At the DD-RSH-CAM level, K4ZnSb2 (R-3m) (+1% biaxial strain in the (10-10) plane) shows a calculated lowest direct band-gap energy E_dir of 1.957 eV.
At the r2SCAN meta-GGA level, MgCd2Be2Te5 (I-4m2, no. 119) (+1.12% [001]/[110] shear strain) shows a calculated lowest direct band-gap energy E_dir of 2.107 eV.
At the HSE06 hybrid DFT level, beta-BeO (+3% uniaxial strain parallel to [100]) shows a calculated lowest direct band-gap energy E_dir of 9.032 eV. As measured, unstrained BeO (P63mc) has a band gap of 10.5 eV (300 K, average over anisotropy).
According to DFT-LDA, trigonal Se (P3121) has a calculated lowest direct band-gap energy E_dir of 1.409 eV. Measurements on it find a smallest direct gap of 1.95 eV (at an unstated temperature).
According to HSEsol+SOC, Ba2ZnSeO6 (Fm-3m) has a calculated lowest direct band-gap energy E_dir of 1.357 eV.
At the HSE06+D3(BJ) level, C2H3AgClN (P21/m, no. 11) (at 3 gigapascals) shows a calculated lowest direct band-gap energy E_dir of 4.268 eV.
At the revTPSS level, LiCdP (P63mc, no. 186) shows a calculated lowest direct band-gap energy E_dir of 0.459 eV. In experiments on LiCdP (half-Heusler, F-43m), the band gap is 1.3 eV.
According to r2SCAN meta-GGA, In2AlP3 (Imm2, no. 44) has a calculated lowest direct band-gap energy E_dir of 1.800 eV.
At the DFT-LDA level, CuYTe2 (R3m, no. 160) (remark: doubtful: the gap is so narrow that the bands may be crossed or inverted) shows a calculated lowest direct band-gap energy E_dir of 0.488 eV.
According to r2SCAN+D3(BJ), antimonselite (Sb2Se3) ((100) in-plane biaxial strain of -3%) has a calculated lowest direct band-gap energy E_dir of 1.051 eV. Measurements on unstrained Sb2Se3 (orthorhombic, Pnma) find a smallest direct gap of 1.17 eV (298 K).
According to HSE06 hybrid DFT, Al2In2PAsSb2 (Fmm2, no. 42) (-1% uniaxial strain parallel to [100]) has a calculated lowest direct band-gap energy E_dir of 0.806 eV, a strain energy per atom of 0.782 meV per atom and an applied uniaxial stress (σ > 0 for tension) of -0.899 GPa.
At the HSE06+D3(BJ) level, TeSe2 (C2/m, no. 12) (+1% uniaxial strain parallel to [001]) (remark: doubtful: it relaxed to a cell whose proportions differ from the given one's by over 8%) shows a calculated lowest direct band-gap energy E_dir of 0.777 eV, a strain energy per atom of 0.419 meV per atom and an applied uniaxial stress (σ > 0 for tension) of 0.561 GPa.
According to HISS, TlScF6 (R-3, no. 148) (at 20 gigapascals) has a calculated lowest direct band-gap energy E_dir of 7.698 eV.
According to HSE06 hybrid DFT, Al3BN4 (P-43m, no. 215) (+1% (110) biaxial strain, out-of-plane dimension fixed) has a calculated lowest direct band-gap energy E_dir of 4.544 eV.
According to AM05, RbSbO2 (C2/c) has a calculated lowest direct band-gap energy E_dir of 2.125 eV.
According to HSE06 hybrid DFT, ordered CaS0.25Se0.75 (P4/mmm, no. 123) (with the lattice vectors of Sr4SSe3) has a calculated lowest direct band-gap energy E_dir of 3.421 eV.
According to HSE06 hybrid DFT, MgAl2O4 spinel (Fd-3m) (-2.4% biaxial strain in the (111) plane) has a calculated lowest direct band-gap energy E_dir of 7.462 eV.
According to PBEsol+U, CsCuSe (Cmcm, no. 63) (+1.2% uniaxial strain parallel to [100]) has a calculated lowest direct band-gap energy E_dir of 1.972 eV.
At the HSE06 hybrid DFT level, Mg2LaCdP3 (P63/mmc, no. 194) shows a calculated lowest direct band-gap energy E_dir of 1.892 eV, a hole conductivity effective mass (directional harmonic mean) of 0.293 m_e, a modulus of rigidity (Hill average) of 37.25 GPa, a Hill Young's modulus EH of 94.01 GPa, a C11 of 133.4 GPa and a C12 of 49.16 GPa.
According to HSE06 hybrid DFT, Mg2BeTe3 (Cc, no. 9) has a calculated lowest direct band-gap energy E_dir of 3.350 eV.
At the DD-RSH-CAM level, ordered Mg0.5Hg0.5S (P3m1, no. 156) (+1.5% uniaxial strain parallel to [1-100]) shows a calculated lowest direct band-gap energy E_dir of 1.998 eV.
According to r2SCAN+rVV10, CsAgMgTe2 (I-4m2) (+1.5% uniaxial strain along [100]) has a calculated lowest direct band-gap energy E_dir of 2.159 eV.
According to HSE06 hybrid DFT, Y2ScInN4 (Cmmm, no. 65) ((001) in-plane biaxial strain of +1.2%) has a calculated lowest direct band-gap energy E_dir of 1.842 eV.
At the HSE06 hybrid DFT level, InAl5P6 (R3) (on the lattice of InGa5P6) shows a calculated lowest direct band-gap energy E_dir of 2.961 eV.
According to MS2, Ag2CdSiSe4 (I-42m, no. 121) (-1% uniaxial strain parallel to [001]) has a calculated lowest direct band-gap energy E_dir of 0.749 eV.
At the revM06 level, SnS2 (Pbca) shows a calculated lowest direct band-gap energy E_dir of 2.563 eV. Measurements on SnS2 (CdI2 type (C6), P-3m1) find a smallest direct gap of 2.88 eV (direct transition, optical absorption).
At the DFT (PBEsol) level, K2ThCu2S4 (C2/m, no. 12) (at 3 gigapascals) shows a calculated lowest direct band-gap energy E_dir of 0.832 eV. When K2ThCu2S4 (C2/m) at ambient pressure is measured, the band gap is 2.17 eV (optical measurement).
According to evGW0@r2SCAN, AgLi2LaP2 (P-3m1, no. 164) (+1.5% uniaxial strain parallel to [0001]) has a calculated lowest direct band-gap energy E_dir of 0.695 eV.
At the r2SCAN meta-GGA level, CaAl2B2O7 (R32, no. 155) (at 8 gigapascals) shows a calculated lowest direct band-gap energy E_dir of 5.608 eV.
At the DFT (PBEsol) level, AgSeO3 (P21/m, no. 11) shows a calculated lowest direct band-gap energy E_dir of 0.736 eV.
According to AM05, LiNO3 (R-3c) has a calculated lowest direct band-gap energy E_dir of 3.536 eV.
According to TM, MgCd4S2Se3 (Imm2, no. 44) ((001) in-plane biaxial strain of -1.5%) has a calculated lowest direct band-gap energy E_dir of 1.149 eV.